Computed values

## alpha-Sn [Fd-3m]
PBE results
cell volume per atom: 36.5 Å3/atom
experimental value: volume = 34.19 Å³/atom (diffraction)

## WGeSi [I4mm]
LAK results
cell volume per atom: 14.4 Å3/atom